compound; symmetry; system; measured; method; remark; result
NbMo2; Fmmm, orthorhombic; (100) slab, 4.8 Å thick film; -; DFT-PBEsol; -; surface energy 3.40 J/m²
ZrTiO4; Pmc21, orthorhombic; Cl_{O} (next to 1 Ti and 2 Zr), sublattice concentration 1/16; undoped ZrTiO4 (alloy, Pbcn): band gap = 3.65 eV (diffuse reflectance at room temperature); HSEsol; -; "calculated widest gap near the Fermi level 3.073 eV; calculated gap between filled and empty levels 1.272 eV; net spin moment of the cell 1 μB; largest spin moment on one atom 0.262 μB"
BP; -; slab model of the (110) surface, film thickness ~8 Å; -; PBE+D3; -; ionization potential 5.64 eV
monoclinic ZrO2; -; (001) slab, 5.3 Å thick film; ZrO2 (monoclinic, P21/c): mean surface energy = 1.9 J/m² (surface enthalpy, derived from calorimetric data); DFT (LDA); doubtful: it includes the strain energy of another functional's geometry; surface energy 1.58 J/m²
In4GaPAs4; I-4m2, tetragonal; (100) slab, 8.4 Å thick film; -; DFT (LDA); -; ionization potential 5.10 eV
AuSn2; Fm-3m, cubic; (111) slab, 11.6 Å thick film; bulk AuSn2 (Pbca): band gap = 0 eV (a metal, no gap); WC; -; calculated band gap 0.00 eV
Be3CdS2Te2; R3m, rhombohedral; neutral V_{Cd}, supercell size: 32 atoms; -; r2SCAN+D3(BJ); doubtful; net spin moment of the cell 0.001 μB
chalcopyrite CuAlS2; -; (110) slab, 5.6 Å thick film; -; DFT-PBE; -; ionization potential 5.67 eV
Sc2InAlN4; Pmm2, orthorhombic; -; -; DFT-PBEsol; -; mean electron effective mass 0.54 electron masses
WMo2S6; -; nanosheet; -; rev-vdW-DF2; -; electron affinity 4.29 eV
TaNb3P4; C2, monoclinic; -; -; DFT-PBE; -; calculated band gap 0.00 eV
Sn3Se2Te; Immm; (100) surface, 4.4 Å film; -; DFT (LDA); -; calculated smallest direct gap 0.783 eV
Rb2SiF6; Fm-3m, cubic; (110) slab, 6.1 Å thick film; -; DFT (r2SCAN); -; surface energy 0.21 J/m²
Al4C2Si; R-3m, rhombohedral; (11-20) slab, 5.3 Å thick film; -; DFT-PBE; -; work function 4.20 eV
In3GaAlP5; R3m; -; -; DFT-PBEsol; -; "hole mass (harmonic mean over directions) 0.186 m_e; shear modulus (Hill average) 37.20 GPa; Young's modulus (Hill average) 95.33 GPa; elastic constant C11 128.0 GPa; elastic constant C12 47.08 GPa"
Ga4AlSb5; Imm2, orthorhombic; -; -; DFT-PBE; -; volume 30.1 Å³ per atom